DFT results

With r2SCAN, we obtain for chalcopyrite AgFeSe2 a length of lattice vector a of 5.915 angstrom and a c of 10.971 angstrom.
As measured, LaH2 (Fm-3m) has a volume of 15.17 Å³/atom (diffraction). Calculations on fluorite-type LaH2 with vdW-DF2 yield a volume of 16.0 Å3/atom.